{"formula": "Se4SiY5", "sg": "No. 87", "case": "(100) slab, 4.5 Å thick film", "xc": "MACE-MPA-0 (machine-learned potential)", "surface energy γ [J/m²]": 0.84}
{"formula": "Sr4YTe5 (strontium yttrium telluride)", "sg": "No. 87", "xc": "PET-OMAD-S (machine-learned potential)", "VRH shear modulus G [GPa]": 23.19, "isotropic Young's modulus in the Voigt–Reuss–Hill (VRH) scheme [GPa]": 57.88, "C11 [GPa]": 85.76, "C12 [GPa]": 18.95, "C13 [GPa]": 9.19, "C33 [GPa]": 97.84}
{"formula": "BCV3", "sg": "No. 63", "xc": "MACE-MPA-0 (machine-learned potential)", "S-wave velocity of the polycrystalline material [km s⁻¹]": 4.336, "Debye characteristic temperature from elastic data [K]": 668.7}
{"formula": "Zr3NbSi4C8", "sg": "Pm", "case": "neutral Zr-on-Si antisite (site 4 of 4), 32-atom cell, from the pure elements", "xc": "DFT (r2SCAN)", "defect formation enthalpy ΔHf [eV]": -0.07}
{"formula": "Cd6MgSe3Te4", "sg": "No. 160", "case": "neutral vacancy on the Te sublattice (site 3 of 4), pure-element reservoirs, 42-atom supercell", "xc": "hybrid DFT (HSE06)", "defect formation enthalpy ΔHf [eV]": 2.80}
{"formula": "In3P2As", "sg": "Pm", "case": "neutral In-on-As antisite (site 2 of 2), 24-atom cell, from the pure elements", "xc": "MS1", "remark": "doubtful: it includes the strain energy of another functional's geometry", "defect formation enthalpy ΔHf [eV]": 2.18}
{"formula": "Sn5PbSe8 (tin lead selenide)", "sg": "No. 12", "xc": "MACE-MPA-0 (machine-learned potential)", "remark": "doubtful: it includes the strain energy of another functional's geometry", "alloy formation enthalpy from the R-3m parent compounds Sn3Se4 and Pb3Se4 [meV per atom]": 2.511}
{"formula": "TiTaSi (titanium tantalum silicide)", "sg": "No. 129", "case": "(101) slab, 9.6 Å thick film", "xc": "MVS", "mean density of states in a window of roughly ±0.2 eV centred on EF [states/eV per atom]": 0.846}
{"formula": "Sc-Co-Al compound ScCo4Al", "sg": "No. 216", "case": "Ga incorporated on the Co sublattice, 1 out of 16", "xc": "DFT (PBEsol)", "lattice parameter a [angstrom]": 6.687, "doped-site bond distance d_avg, averaged over the 6 nearest neighbours [angstrom]": 2.377, "change in cell volume per atom [%]": 1.744}
{"formula": "Cs8Cu2K2O4STe", "sg": "No. 139", "xc": "DFT (r2SCAN)", "average electron effective mass [m₀]": 0.51}
{"formula": "Au3InSb (gold indium antimonide)", "sg": "No. 156", "xc": "DFT (r2SCAN)", "lattice parameter a [angstrom]": 4.660, "c lattice constant [angstrom]": 5.965, "density ρ [g cm⁻³]": 12.25, "mean distance to the closest neighbouring atom [angstrom]": 2.761, "mean bond length at the Sb site for 11-fold coordination [angstrom]": 3.195}
{"formula": "TiZn2 Laves phase", "experiment": "volume 15.19 Å³/atom (diffraction)", "xc": "DFT (PBEsol)", "average volume per atom [Å3/atom]": 14.4}
{"formula": "Br6GePb2", "sg": "No. 162", "case": "neutral vacancy on the Pb sublattice, pure-element reservoirs, 27-atom supercell", "xc": "r²SCAN+rVV10+SOC", "remark": "doubtful", "defect formation enthalpy ΔHf [eV]": 2.96}
{"formula": "Al3Ge2NbO14Sr3", "sg": "No. 150", "xc": "MS-B86bl", "enthalpy of formation [eV per atom]": -2.64}
{"formula": "Sc-Au compound ScAu4", "sg": "No. 87", "xc": "DFT (PBEsol)", "average volume per atom [Å3/atom]": 17.2}
{"formula": "CsAgBr2 (cesium silver bromide)", "case": "(100)-cut slab, ca. 10 Å thick, outermost silver exchanged for gold", "xc": "PBEsol+D3(BJ)", "calculated lowest direct bandgap [eV]": 2.796}
{"formula": "PoSn", "sg": "No. 216", "case": "(110) slab, 7.6 Å thick film", "xc": "hybrid DFT (HSE06)", "electron affinity (EA) [eV]": 3.87}
{"formula": "CuIn", "sg": "I4/m", "case": "(100) surface, 14.1 Å film", "xc": "DFT (r2SCAN)", "surface energy γ [J/m²]": 0.89}
{"formula": "Ti-Ir-Cu compound TiIr2Cu", "sg": "No. 123", "xc": "DFT (PBEsol)", "mean density of states in a window of roughly ±0.4 eV centred on EF [states/eV per atom]": 0.717}
{"formula": "Hf3NiSi3 (hafnium nickel silicide)", "sg": "No. 12", "case": "Co incorporated on the Ni sublattice, 1 out of 6", "xc": "r²SCAN+rVV10", "mean density of states in a window of roughly ±0.4 eV centred on EF [states/eV per atom]": 0.430}
{"formula": "Au-Ag-In compound Au2Ag3In2", "sg": "No. 12", "case": "(100) slab, 9.6 Å thick film", "xc": "WC", "remark": "doubtful: it includes the strain energy of another functional's geometry", "surface energy γ [J/m²]": 0.90}
{"formula": "HfCo4As2", "sg": "P42/mnm", "case": "(100) surface, 7.0 Å film", "xc": "hybrid DFT (HSE06)", "total magnetic moment per atom [μB/atom]": 1.00}
{"formula": "body-centered tetragonal Ga", "experiment": "Ga (Cmcm): volume 18.68 Å³/atom (257 K, diffraction)", "xc": "PET-OMat-S (machine-learned potential)", "remark": "doubtful: it relaxed to a cell whose proportions differ from the given one's by over 8%", "average volume per atom [Å3/atom]": 19.1}
{"formula": "MgZr3C2", "sg": "P63/mmc", "case": "neutral C interstitial, 36-atom cell", "xc": "hybrid DFT (HSE06)", "mean density of states in a window of roughly ±0.4 eV centred on EF [states/eV per atom]": 0.376}
{"formula": "Ga2Se2Te", "sg": "No. 109", "case": "Br incorporated on the Se sublattice, 1 out of 16", "xc": "PET-MAD-S 1.6 (machine-learned potential)", "substitutional energy [eV]": 0.30}
{"formula": "Li2NbOsO6 (lithium niobium osmium oxide)", "sg": "No. 148", "case": "vanadium incorporated on the Os sublattice, 1 out of 4", "xc": "DFT (r2SCAN)", "remark": "not the ground state", "lattice parameter a [angstrom]": 5.109, "c lattice constant [angstrom]": 13.52, "doped-site bond distance d_avg, averaged over the 6 nearest neighbours [angstrom]": 1.885, "change in cell volume per atom [%]": -1.284}
{"formula": "HfNb4N5 (hafnium niobium nitride)", "sg": "No. 87", "case": "(100) slab, 3.5 Å thick film", "xc": "r²SCAN+SOC", "mean density of states in a window of roughly ±0.2 eV centred on EF [states/eV per atom]": 0.318}
{"formula": "FPRaZn", "sg": "No. 129", "xc": "DFT (PBEsol)", "VRH shear modulus G [GPa]": 31.62, "isotropic Young's modulus in the Voigt–Reuss–Hill (VRH) scheme [GPa]": 80.40, "C11 [GPa]": 107.6, "C12 [GPa]": 30.14}
{"formula": "Ti-Ru compound Ti4Ru", "sg": "No. 166", "xc": "DFT (PBEsol)", "mean density of states in a window of roughly ±0.2 eV centred on EF [states/eV per atom]": 1.038, "VRH shear modulus G [GPa]": 68.81, "isotropic Young's modulus in the Voigt–Reuss–Hill (VRH) scheme [GPa]": 179.2, "C11 [GPa]": 236.0, "C12 [GPa]": 109.7, "C13 [GPa]": 98.91}
{"formula": "pyroxene-type FeGeO3", "case": "(001) slab, 10.0 Å thick film", "xc": "PBEsol+DMFT", "calculated energy gap [eV]": 1.57}
{"formula": "B1 PuTe", "case": "(110) slab, 8.7 Å thick film", "xc": "HSEsol", "total magnetic moment per atom [μB/atom]": 3.00}
{"formula": "foordite (Nb2O6Sn)", "xc": "HSE03", "calculated lowest direct bandgap [eV]": 2.611}